1. Rb2K5Li5Ba5Zn6GeF36 [Cm, #8]: DFT-r2SCAN bulk modulus 63 GPa
2. CaZrN2 [R-3m]: DFT-r2SCAN bulk modulus 175 GPa
3. BaHgS2 [I4/mcm]: r2SCAN+rVV10 bulk modulus 38 GPa
4. Sr2CuScO3Se [P4/nmm, #129]: DFT-r2SCAN bulk modulus 92 GPa
5. AgCdInSe3 [Cm, #8]: r2SCAN+rVV10 bulk modulus 53 GPa
6. Ta4MnAl7 [R-3m, #166]: DFT-r2SCAN bulk modulus 166 GPa
7. La3Ni2Si2 [Immm, #71]: DFT-r2SCAN bulk modulus 69 GPa
8. RhSi [Pnma, #62]: DFT-r2SCAN bulk modulus 212 GPa
9. Hf4Ta4GeSi8As3SeS3 [P4mm]: DFT-r2SCAN bulk modulus 142 GPa
10. SrSiO3 [Cmcm, #63]: r2SCAN+rVV10 bulk modulus 83 GPa [measured: SrSiO3 (Pm-3m): bulk modulus 211 GPa (diamond-anvil cell P-V data)]
11. KLa4AlTiTa4O20 [P-1, #2]: DFT-r2SCAN bulk modulus 43 GPa
12. γ-Ca2SiO4: DFT-r2SCAN bulk modulus 99 GPa [measured: Ca2SiO4 (P21/c): bulk modulus 103 GPa (powder)]